{"compound": "Co3NiSi8", "space_group": "Cmmm, #65", "method": "BLYP", "remark": "doubtful: it includes the strain energy of another functional's geometry", "ΔEf [eV per atom]": -0.1}
{"compound": "GeSiO4", "space_group": "Cmmm", "method": "r²SCAN", "remark": "doubtful: it includes the strain energy of another functional's geometry", "ΔEf [eV per atom]": -2.3}
{"compound": "VNF", "space_group": "Cmmm", "method": "PBEsol", "remark": "not the ground state", "ΔEf [eV per atom]": -1.4}
{"compound": "Cd2Mg3S4Te", "space_group": "R3m, #160", "method": "PW91", "ΔEf [eV per atom]": -1.1}
{"compound": "TiSiCSn", "space_group": "Pmm2, #25", "method": "LDA", "remark": "doubtful: it includes the strain energy of another functional's geometry", "ΔEf [eV per atom]": 0.4}
{"compound": "InB2N3", "space_group": "Amm2, #38", "method": "revPBE", "remark": "doubtful: it includes the strain energy of another functional's geometry", "ΔEf [eV per atom]": -0.3}
{"compound": "Sb2GaP3", "space_group": "P3m1, #156", "method": "SevenNet-l3i5 (machine-learned potential)", "ΔEf [eV per atom]": 0.0}
{"compound": "FePt", "space_group": "Pm-3m, #221", "method": "PBEsol", "remark": "not the ground state", "ΔEf [eV per atom]": 0.0, "lab value": "FePt (P4/mmm): formation enthalpy -0.2384 eV/atom (high-temperature direct synthesis calorimetry)"}
{"compound": "Ti3Se4Te2", "space_group": "P-3m1, #164", "method": "rev-vdW-DF2", "ΔEf [eV per atom]": -1.0}
{"compound": "NaLuS2", "space_group": "R-3m, #166", "method": "r²SCAN", "remark": "doubtful: it includes the strain energy of another functional's geometry", "ΔEf [eV per atom]": -2.1}
{"compound": "Ag2PdSn", "space_group": "P4/nmm, #129", "method": "PBE", "remark": "doubtful: it includes the strain energy of another functional's geometry", "ΔEf [eV per atom]": -0.2}
{"compound": "AlTa2IrCo8", "space_group": "Cm, #8", "method": "PET-OMat-S (machine-learned potential)", "ΔEf [eV per atom]": -0.2}
{"compound": "TaSi5C6", "space_group": "P3m1", "method": "MACE-MPA-0 (machine-learned potential)", "ΔEf [eV per atom]": -0.2}
{"compound": "NbSn3Se8", "space_group": "P-6m2, #187", "method": "r2SCAN+D3(BJ)", "remark": "doubtful: it includes the strain energy of another functional's geometry", "ΔEf [eV per atom]": -0.3}
{"compound": "ScInN2", "space_group": "I41/amd", "method": "PBEsol", "ΔEf [eV per atom]": -0.9}
{"compound": "AlB5N6", "space_group": "Amm2", "method": "LDA", "remark": "doubtful: it includes the strain energy of another functional's geometry", "ΔEf [eV per atom]": -1.3}
{"compound": "PtGe2", "space_group": "Pnnm, #58", "method": "PBE", "ΔEf [eV per atom]": -0.3}
{"compound": "cubic perovskite BaTiO3", "system": "input space group Pmmm, No. 47", "method": "SevenNet-0 (machine-learned potential)", "ΔEf [eV per atom]": -3.1, "lab value": "BaTiO3 (P4mm): formation enthalpy -1653 kJ/mol (298 K)"}
{"compound": "Sr2HfSnO6", "space_group": "C2/m", "method": "MS2", "ΔEf [eV per atom]": -3.0}
{"compound": "ordered Cd0.8Hg0.2S", "space_group": "R3m, #160", "method": "PW91", "ΔEf [eV per atom]": -0.6}
{"compound": "WMoRuO9", "space_group": "P4mm, #99", "method": "PBE", "remark": "doubtful: it includes the strain energy of another functional's geometry", "ΔEf [eV per atom]": -1.6}
{"compound": "Ga3PSb2", "space_group": "I-4m2, #119", "method": "SevenNet-0 (machine-learned potential)", "ΔEf [eV per atom]": -0.2}
{"compound": "BaCaNb2O6", "space_group": "P4/mmm, #123", "method": "PBEsol", "ΔEf [eV per atom]": -2.9}
{"compound": "NiZrP2", "space_group": "P4/nmm, #129", "method": "PBEsol", "ΔEf [eV per atom]": -1.1}